Computed values

HSE06 gives tetragonal BaPtGe3 in I4mm a ΔEf of -0.69 eV per atom. PET-OMat-S (machine-learned potential) gives rhombohedral Zn2SeTe in R3m a ΔEf of -0.57 eV per atom. PBEsol gives Al8C2S7O in Cm a ΔEf of -0.89 eV per atom. r2SCAN+SOC predicts that hexagonal LaGa2 in P6/mmm has a ΔEf of -0.82 eV per atom. Measurements on it find a formation enthalpy of -207.6 kJ/mol (298 K, direct synthesis calorimetry). HSE06 predicts that cubic CeAg2Ga in Fm-3m has a ΔEf of -0.50 eV per atom. TPSS gives trigonal W2CuCS2 in P3m1 a ΔEf of -0.13 eV per atom. HSE06 predicts that tetragonal Mg3SnSe4 in P4/mmm has a ΔEf of -1.08 eV per atom. PBEsol gives Ba3In4O9 in R-3 a ΔEf of -2.05 eV per atom. optPBE-vdW gives tetragonal MgScNi in I4mm a ΔEf of -0.29 eV per atom. HSE06 predicts that SrNbNiAs2 in I-4m2 has a ΔEf of -0.78 eV per atom. WC predicts that Nb2BC in Amm2 has a ΔEf of -0.42 eV per atom. r2SCAN+rVV10 gives Hf2NiS4 in Cm a ΔEf of -1.61 eV per atom. HSE06 predicts that trigonal Hf2MoC3 in P-3m1 (remark: doubtful: it includes the strain energy of another functional's geometry) has a ΔEf of -0.68 eV per atom. AM05 gives tetragonal HfZr3V4Ge4 in I4mm (remark: doubtful: it includes the strain energy of another functional's geometry) a ΔEf of -0.72 eV per atom. r2SCAN+D3(BJ) gives TePI in P3m1 a ΔEf of -0.05 eV per atom. PBEsol gives MgPb2Sn2Se5 in Imm2 a ΔEf of -0.61 eV per atom. r2SCAN gives rhombohedral Sc2Co3Pt in R-3m a ΔEf of -0.60 eV per atom. rMS-RPBEl gives TaNbSi4 in Cm (remark: doubtful: it includes the strain energy of another functional's geometry) a ΔEf of -0.04 eV per atom. HSE06+D3(BJ) gives triclinic HgHI in P1 a ΔEf of -0.33 eV per atom. SevenNet-0 (machine-learned potential) predicts that monoclinic MgCu2SiS3Se in Cm has a ΔEf of -0.66 eV per atom. TM gives tetragonal CuHg2AlS4 in I-42m a ΔEf of -0.44 eV per atom. LDA predicts that rhombohedral Ba2PdCu in R3m (remark: doubtful: it includes the strain energy of another functional's geometry) has a ΔEf of -0.25 eV per atom. HSE06 predicts that tetragonal YHfSb in P4/nmm has a ΔEf of -0.88 eV per atom. r2SCAN gives monoclinic Cu2ZrSe3 in C2/m a ΔEf of -0.89 eV per atom. PBEsol predicts that tetragonal Nb5TaIr2 in P-4m2 has a ΔEf of -0.44 eV per atom. r2SCAN gives monoclinic Ba2LaBiO6 in C2/m a ΔEf of -2.60 eV per atom. r2SCAN+SOC gives Cu2HgPbTe4 in I-42m (remark: doubtful: it includes the strain energy of another functional's geometry) a ΔEf of -0.16 eV per atom. MACE-MPA-0+D3(BJ) (machine-learned potential) predicts that monoclinic HfTi3N4Br4 in Pm has a ΔEf of -1.67 eV per atom. HSE06 gives orthorhombic SrAg2GaSn in Imm2 a ΔEf of -0.34 eV per atom. SevenNet-0 (machine-learned potential) gives rhombohedral Li2SiTeO6 in R3 a ΔEf of -1.91 eV per atom. N12 predicts that tetragonal Y2ZrP3 in I4/mmm has a ΔEf of -1.50 eV per atom. r2SCAN predicts that monoclinic HfMoTi2Si4 in Pm has a ΔEf of -0.65 eV per atom.